Simulation summary

Calculations on hexagonal Mg2Ni (under biaxial strain of +1.2% in the (11-20) plane) with GGA-PBE yield a N(E) within ~0.4 eV of EF of 0.525 states/eV per atom, an elastic strain energy of 1.937 meV atom⁻¹ and an average in-plane normal stress (+ tensile, − compressive) of 1.504 GPa.
Calculations on Mn2Ti Laves phase (under biaxial strain of +2.4% in the (0001) plane) with r2SCAN meta-GGA yield a N(E) within ~0.4 eV of EF of 0.655 states/eV per atom, a DOS spin polarization near EF of -26.54 %, a largest atomic spin magnetic moment of 3.473 Bohr magnetons, an elastic strain energy of 14.90 meV atom⁻¹ and an average in-plane normal stress (+ tensile, − compressive) of 4.826 GPa.
With GGA-PBE, we obtain for TiW2NbO8 [P2/m] (+3% biaxial strain in the (010) plane, other dimensions held) a N(E) within ~0.4 eV of EF of 0.489 states/eV per atom.
Calculations on L10 NiPt [P4/mmm] (spins alternating (100) planes) with RPBE (remark: doubtful: the cell isn't fully relaxed) yield a N(E) within ~0.4 eV of EF of 1.805 states/eV per atom, a largest atomic spin magnetic moment of 0.476 Bohr magnetons and an energy with respect to the ferromagnetically initialized state of 58.87 meV per Ni atom. In the lab, Ni0.5Pt0.5 (alloy, Fm-3m) shows an ordered moment of 0.28 μB (for Ni, magnetic diffuse neutron scattering).
With PBE+D3(BJ), we obtain for AgCuAs2Te2 [Pmn21] a N(E) within ~0.4 eV of EF of 0.236 states/eV per atom.
Calculations on B6Fe2IrNi3 [Amm2, no. 38] with r2SCAN meta-GGA yield a N(E) within ~0.4 eV of EF of 0.287 states/eV per atom, a DOS spin polarization near EF of -3.59 % and a largest atomic spin magnetic moment of 1.795 Bohr magnetons.
Calculations on Hf3NbO8 [P-4m2, no. 115] with GGA-PBEsol (remark: doubtful) yield a N(E) within ~0.4 eV of EF of 0.260 states/eV per atom.
With WC, we obtain for SbSi3Zr2 [C2/m, no. 12] (cell parameters taken from Zr2GeSi3) a N(E) within ~0.4 eV of EF of 0.410 states/eV per atom.